Formula, Symmetry, System, Theory, Computed widest band gap in the vicinity of the Fermi level [eV], Computed energy separation between the highest filled and lowest empty states [eV], expt.
trigonal ScInGa2O6, "P3m1, No. 156", -, PBEsol, 1.951, 1.951, -
Rb2Li2SeS, P21/m, "neutral S vacancy, 24-atom cell", MS2, 2.005, 1.292, -
orthorhombic Al3NPAs, "Imm2, No. 44", -, vdW-DF-C09, 0.458, 0.458, -
orthorhombic GaAl2N3, "Cmc2_1, No. 36", -, HSE06@PBE, 4.620, 4.620, "GaAl2N3 (alloy, P63mc): band gap 4.87 eV (film, optical transmittance and reflectance)"